Calculations on AlLa2O6Sc (R-3) with SevenNet-0 (machine-learned potential) (remark: without LO-TO splitting) yield a highest zone-center phonon of 686 cm⁻¹.

With PBE, we obtain for Co2InNi (I4/mmm) a formation energy of 0.2 eV per atom.

With LDA, we obtain for Ni6GaSn (P-6m2) (+3.6% biaxial strain in the (0001) plane, other dimensions held) an energy relative to the unstrained cell of 38.72 meV/atom and a mean in-plane stress, positive in tension of 14.03 GPa.

With MACE-MPA-0 (machine-learned potential), we obtain for CdZnSSe (Pmm2) (+1.5% biaxial strain in the (100) plane) a lowest optical phonon at the zone centre (negative if imaginary) of 58.03 cm⁻¹.

With revPBE, we obtain for calcite-type VBO3 (R-3c) (+0.5% biaxial strain in the (0001) plane) a density of states within about 0.2 eV of the Fermi level of 0.420 states/eV per atom, a spin polarisation near the Fermi level of 100 % and a largest spin moment on one atom of 1.875 μB.

With PBEsol, we obtain for ErO4Ta (I-4m2) a calculated band gap of 0.0 eV.

Calculations on Ca2O6SbTa (I4/m) with PBE yield a hole mass (harmonic mean over directions) of 0.380 m_e.

Calculations on NbRu (R-3m) with r²SCAN yield a volume of 16 Å³ per atom. In experiments on NbRu (P4/mmm), the volume is 15.88 Å³/atom (diffraction).

Calculations on CoNa2O4Sn (C2/m) ((001) in-plane biaxial strain of +2%) with r²SCAN yield an electron effective mass of 0.45 electron masses.

Calculations on LaTi2SbO6 (Cm) (at 4 GPa) with SevenNet-l3i5 (machine-learned potential) yield a volume of 12 Å³ per atom.

With EAM (force field), we obtain for NiAl9 (P-6m2) (remark: without LO-TO splitting) a highest zone-center phonon of 291 cm⁻¹.

With PBE, we obtain for GeO7SnY2 (Cm) a formation energy of -2.5 eV per atom.

Calculations on FeNb2O7Pb (Cmc2_1) with PBE+U yield a volume of 15 Å³ per atom.

With PET-OMAD-S+D3(BJ) (machine-learned potential), we obtain for S (P3_121) (remark: doubtful: it relaxed to a cell whose proportions differ from the given one's by over 8%) a lowest optical phonon at the zone centre (negative if imaginary) of 180.8 cm⁻¹.

With rev-vdW-DF2, we obtain for BN2Sc (P-6m2) a formation energy of 0.2 eV per atom.

With WC, we obtain for HfWO5 (Pm) a calculated smallest direct gap of 0.596 eV.

Calculations on L12 Tl3Y with PET-MAD-S 1.6 (machine-learned potential) yield a volume of 27 Å³ per atom. Measurements on it find a volume of 25.63 Å³/atom (diffraction).

Calculations on GeSb2Te4 (R-3m) (uniaxial strain ε = -0.75% along [1-100]) with r²SCAN yield a density of states within about 0.2 eV of the Fermi level of 0.309 states/eV per atom.

Calculations on LaGdV2O8 (I-4m2) with PBE yield a density of 4.929 g/cm³, a mean distance to the nearest neighbour of 1.840 Å, a lattice constant a of 7.404 Å, a lattice constant c of 6.466 Å and a mean distance from the La site to its 8 nearest neighbours of 2.498 Å.

With PBE+U, we obtain for MnOTeZn (P3m1) a magnetic moment of 1.3 μB per atom.

Calculations on Bi2Co3In2Pd3 (Pmm2) (using the Co3Ag3In2Bi2 cell parameters) with PBEsol yield a magnetic moment of 0.3 μB per atom.

Calculations on orthorhombic-I HfO2 with MACE-MPA-0+D3(BJ) (machine-learned potential) yield a formation energy of -3.8 eV per atom. As measured, HfO2 (monoclinic, P21/c) has a formation enthalpy of -1144.7 kJ/mol (298 K).

Calculations on LiNaO8Ti4 (F-43m) with PBEsol (remark: doubtful: it includes the strain energy of another functional's geometry) yield a formation energy of -2.8 eV per atom.

Calculations on C3Ge2Si5 (Imm2) with LDA yield a lattice constant a of 3.101 Å, a lattice constant b of 3.601 Å, a lattice constant c of 25.42 Å, a density of 3.765 g/cm³, a mean distance to the nearest neighbour of 2.008 Å and a shortest distance from C to its first shell of neighbours of 1.851 Å.

With WC, we obtain for an atomically thin sheet of BrCdI a lowest optical phonon at the zone centre (negative if imaginary) of 66.07 cm⁻¹.

Calculations on LiI (Fm-3m) (at 1 GPa) with PBE (remark: doubtful) yield a static dielectric constant of 15. Measurements on LiI (Fm-3m) at ambient pressure find a static permittivity of 16.85.

Calculations on SSe3Sn2 (P3m1) with PBE+D3(BJ) yield a calculated smallest direct gap of 0.920 eV.

Calculations on O8TiZr3 (I-42m) ((001) in-plane biaxial strain of -0.75%) with MACE-MPA-0 (machine-learned potential) yield a volume of 11 Å³ per atom.

With r²SCAN, we obtain for BaO9Sr2Zr3 (P-3m1) (remark: doubtful) a hole mass (harmonic mean over directions) of 1.276 m_e.

With PBEsol, we obtain for As4Cu6K3Na3 (Cm) ((001) in-plane biaxial strain of -2.25%) a calculated band gap of 0.7 eV.

With HSE06@PBE, we obtain for As2Sb2SeTe5 (Pm) ((001) in-plane biaxial strain of -0.5%) (remark: doubtful: the k-points may have missed a band edge, or a crossing of bands) a calculated smallest direct gap of 0.415 eV.

With rVV10, we obtain for AlB2N3 (Amm2) a volume of 11 Å³ per atom.